First-principles data

W3Te4S2 in P3m1, #156; DFT-HSE06; calculated band-gap energy: 0.00 eV
UTe2I2 in C2/m; r2SCAN+rVV10; calculated band-gap energy: 0.78 eV
K2BaCdAs2 in Pmc2_1, #26; DFT-HSE06; calculated band-gap energy: 0.76 eV
Sc3Zn3Al2 in Cmcm, #63; DFT-r2SCAN; calculated band-gap energy: 0.00 eV
C10H11N3O2 in P-1, #2; DFT-HSE06; calculated band-gap energy: 2.54 eV
Tl3NiMn2Cl9 in P-3m1, #164; r2SCAN+U; calculated band-gap energy: 2.80 eV
C14H9Cl2N in P-1; DFT-HSE06; calculated band-gap energy: 3.32 eV
K3PaPu2Se6 in C2/m, #12; DFT-HSE06; calculated band-gap energy: 0.46 eV
CrTiO4 in P2_1/c, #14; DFT-HSE06; calculated band-gap energy: 1.09 eV
Na3In3CrBr8 in C2/m, #12; DFT-HSE06; calculated band-gap energy: 2.66 eV
CsGeBr2F in Cm, #8; r2SCAN+rVV10; calculated band-gap energy: 2.15 eV
chalcopyrite AGSe; DFT-HSE06; calculated band-gap energy: 1.40 eV [experiment: band gap 1.8 eV]
Co2Ni3Pt in R-3m, #166; DFT-r2SCAN; calculated band-gap energy: 0.00 eV
terbium formate in R3m, #160; DFT-HSE06 (remark: 4f levels left out); calculated band-gap energy: 5.89 eV
NiAu4Zn5 in P4/mmm, #123; DFT-r2SCAN; calculated band-gap energy: 0.00 eV
Mg7In3 in C2/m; DFT-r2SCAN; calculated band-gap energy: 0.00 eV
Rb2PbSnSb2 in P3m1, #156; DFT-HSE06; calculated band-gap energy: 0.55 eV
NaAlTe2 in I4/mcm, #140; DFT-HSE06; calculated band-gap energy: 2.02 eV
La2RhAg in R3m; DFT-r2SCAN; calculated band-gap energy: 0.00 eV
Sr3Fe2O5 in Cmmm, #65; DFT-HSE06; calculated band-gap energy: 2.16 eV
CrP2O6 in C2/c, #15; DFT-HSE06; calculated band-gap energy: 4.82 eV
NbVS4 in Cmm2, #35; DFT-HSE06; calculated band-gap energy: 1.01 eV
Ca2CdAs2 in Cmc2_1, #36; DFT-HSE06; calculated band-gap energy: 1.63 eV [experiment: band gap 1.0 eV (UV/vis absorption)]
NdSbOSe2 in P4/nmm, #129; DFT-HSE06 (remark: 4f levels left out); calculated band-gap energy: 0.07 eV